SbVSe4, freestanding sheet | DFT (PBE) (remark: not the ground state; doubtful) | maximum local spin moment: 1.140 μB
ilmenite-type MnSnO3 [R-3], at 5 GPa | revPBE | maximum local spin moment: 4.530 μB
FeRuBi2O6 [C2/m] | HSE03 | maximum local spin moment: 4.188 μB
Mn2CaSi2O8 [P1] | PBE+U | maximum local spin moment: 3.870 μB
MnS2 [Pa-3], spins ferromagnetic | HSE06 hybrid DFT | maximum local spin moment: 1.125 μB; vs measured: MnS2 (pyrite, Pa-3): ordered moment = 5 μB (for Mn)
MnNaO2 [P-1], -1.2% biaxial strain in the (001) plane | PBE+U | maximum local spin moment: 3.769 μB; vs measured: unstrained MnNaO2 (P-1): ordered moment = 2.92 μB (for Mn, neutron powder diffraction)
Zr5MnSb9 [P4/n] | DFT (PBE) | maximum local spin moment: 3.310 μB
MnNaF4 [P2_1/c] | r2SCAN meta-GGA | maximum local spin moment: 3.780 μB; vs measured: ordered moment = 3.5 μB (for Mn, 4 K, neutron powder diffraction)
Cu2CoSiO4 [I-42m] | DFT (PBE) | maximum local spin moment: 2.445 μB
MnP-type FeP, +3.38% shear strain between [010] and [001] | DFT (PBEsol) | maximum local spin moment: 0.591 μB | E(ε) − E(0): 6.482 meV/atom | τ_shear: 5.523 GPa; vs measured: unstrained FeP (MnP type, Pnma): ordered moment = 0.41 μB (for Fe, double-helix order)
MoFeCa2O6 [P2_1/c] | r2SCAN meta-GGA | maximum local spin moment: 3.710 μB; vs measured: ordered moment = 4 μB (for Fe, neutron diffraction)
Co4Y5Si6 [Immm] | DFT (PBE) | maximum local spin moment: 0.000 μB